{"compound": "Ti4Mo3", "space_group": "Cm", "system": "-1% (010) biaxial strain", "method": "EAM (force field)", "energy relative to the unstrained structure [meV/atom]": 2.186, "avg. in-plane stress (+ = tension) [GPa]": -2.110}
{"compound": "Cu2ZnIn2Se5", "space_group": "Cm", "method": "r²SCAN", "mean Zn-site bond distance (CN = 4) [Å]": 2.474}
{"compound": "CoCu3Al3", "space_group": "R3m", "method": "EAM (force field)", "remark": "doubtful: it relaxed to a cell whose proportions differ from the given one's by over 8%", "VRH shear modulus G [GPa]": 27.98, "Young's modulus E in the Hill approximation [GPa]": 76.09, "elastic stiffness coefficient c11 [GPa]": 136.4, "elastic stiffness coefficient c12 [GPa]": 68.44, "elastic stiffness coefficient c13 [GPa]": 61.03, "elastic stiffness coefficient c33 [GPa]": 159.8}
{"compound": "PdSn", "space_group": "Pnma", "method": "MN15-L", "reflectance at 589 nm [%]": 60.34, "index of refraction at 589 nm": 3.338, "extinction coefficient at 589 nm": 3.854, "index of refraction at 193 nm": 1.217, "extinction coefficient at 193 nm": 1.915}
{"compound": "Sr2ScCuO6", "space_group": "Fm-3m", "method": "MACE-MPA-0 (machine-learned potential)", "lowest q = 0 optical phonon frequency ν_opt (minus sign if imaginary) [cm-1]": -51.34}
{"compound": "LaGa2Sb", "space_group": "P4/mmm", "method": "HSE", "remark": "doubtful", "mean Fermi speed [10⁵ m/s]": 7.739}
{"compound": "manganese monogermanide", "space_group": "P2_13", "system": "+2% (111) biaxial strain", "method": "SevenNet-0 (machine-learned potential)", "V/N [A^3/atom]": 13.8}
{"compound": "Cu2CdTiTe4", "space_group": "I-42m", "method": "GGA-PBEsol", "V/N [A^3/atom]": 28.1}
{"compound": "C14H8Se2", "space_group": "P21/c", "method": "r²SCAN+rVV10", "calculated minimum vertical band gap [eV]": 2.543}
{"compound": "B20 cobalt monogermanide", "space_group": "P2_13", "method": "r²SCAN", "V/N [A^3/atom]": 12.0}
{"compound": "LiO2Cl", "space_group": "Cmcm", "method": "r²SCAN", "V/N [A^3/atom]": 13.8, "observed": "LiO2Cl (P42/ncm): volume 14.35 Å³/atom (293 K, diffraction)"}
{"compound": "Rb3KSr2Pb2", "space_group": "Pm", "method": "r²SCAN", "V/N [A^3/atom]": 54.0}
{"compound": "Fe3Co4Si", "space_group": "P4/mmm", "method": "TM", "magnetization M [Bohr magnetons per atom]": 1.79}
{"compound": "TiIr2", "space_group": "Fd-3m", "method": "r²SCAN", "transverse elastic wave velocity in the polycrystal [km/s]": 2.905, "θD from elastic constants [K]": 385.2}
{"compound": "Mg2PbF6", "space_group": "P-31m", "method": "DFT-LDA", "me* [m₀]": 0.68}
{"compound": "V5TaSiC3", "space_group": "P3m1", "method": "PBEsol+DMFT", "largest persistent d-electron local moment in the paramagnet [μ_B]": 0.608, "highest instantaneous on-site magnetic moment of the d electrons [μ_B]": 1.980, "quasiparticle mass renormalisation": 1.409}
{"compound": "TiNiCu2", "space_group": "P2_1/m", "system": "-1% (001) biaxial strain", "method": "HSE", "calculated energy band gap [eV]": 0.00}
{"compound": "PtIrGeSi", "space_group": "Pm", "system": "-0.75% (010) biaxial strain", "method": "GGA-PBEsol", "average DOS within approximately ±0.2 eV of the Fermi level [states/eV per atom]": 0.149, "energy relative to the unstrained structure [meV/atom]": 1.769, "avg. in-plane stress (+ = tension) [GPa]": -2.481}
{"compound": "Ba2Fe3O5", "space_group": "Immm", "method": "r²SCAN", "magnetization M [Bohr magnetons per atom]": 1.20}
{"compound": "BaCaNH", "space_group": "P6_3mc", "method": "GGA-PBEsol", "calculated minimum vertical band gap [eV]": 1.810}
{"compound": "Zn3HfSnO7", "space_group": "I4mm", "method": "HSE", "calculated energy band gap [eV]": 0.00}
{"compound": "zinc hexafluorotitanate", "space_group": "Fm-3m", "method": "PET-MAD-S 1.6 (machine-learned potential)", "V/N [A^3/atom]": 14.6}
{"compound": "C7H3F2As", "space_group": "P2_1/m", "method": "TASK", "remark": "doubtful", "hole conductivity effective mass (directional harmonic mean) [m₀]": 3.297}
{"compound": "Ca2ScTaO6", "space_group": "Fm-3m", "method": "MS-PBEl", "hole conductivity effective mass (directional harmonic mean) [m₀]": 1.321}
{"compound": "C18H8N4Te2", "space_group": "C2/m", "system": "-1% (001) biaxial strain", "method": "r²SCAN+D3(BJ)", "unit-cell edge length a [Å]": 10.94, "unit-cell parameter b [Å]": 18.75, "c lattice constant [Å]": 3.355, "ρ_calc [g cm⁻³]": 2.602, "mean distance to the closest neighbouring atom [Å]": 1.272, "shortest center-to-vertex distance in the N coordination polyhedron [Å]": 1.302}
{"compound": "Li3CuCl4", "space_group": "R3m", "method": "WC", "θD from elastic constants [K]": 212.4}
{"compound": "Ta4Rh", "space_group": "I4/m", "method": "PBEsol+DMFT", "largest persistent d-electron local moment in the paramagnet [μ_B]": 0.026, "highest instantaneous on-site magnetic moment of the d electrons [μ_B]": 1.272, "quasiparticle mass renormalisation": 1.018}
{"compound": "V2Fe", "space_group": "I4/mmm", "method": "PET-OMat-S (machine-learned potential)", "bulk modulus B0 [GPa]": 198}
{"compound": "Mg3HgZnTe5", "space_group": "R3m", "method": "vdW-DF-C09", "hole conductivity effective mass (directional harmonic mean) [m₀]": 0.240}
{"compound": "Hf2TaMn3", "space_group": "R-3m", "method": "optB86b-vdW", "average DOS within approximately ±0.2 eV of the Fermi level [states/eV per atom]": 0.922, "DOS spin polarization near EF [%]": 32.91, "largest atomic spin magnetic moment [μ_B]": 0.828}
{"compound": "Ta2Ru", "space_group": "C2/m", "system": "+2.4% axial strain along [100] at fixed cross-section", "method": "r²SCAN", "average DOS within approximately ±0.2 eV of the Fermi level [states/eV per atom]": 0.637, "energy relative to the unstrained structure [meV/atom]": 8.719, "stress along the uniaxial loading direction (positive for tension) [GPa]": 6.937}
{"compound": "TiLiAu", "space_group": "I4mm", "method": "PBEsol+SOC", "remark": "not the ground state", "average DOS within approximately ±0.2 eV of the Fermi level [states/eV per atom]": 0.734, "largest atomic spin magnetic moment [μ_B]": 0.512, "maximum absolute m_orb over all atomic sites [μ_B]": 0.011}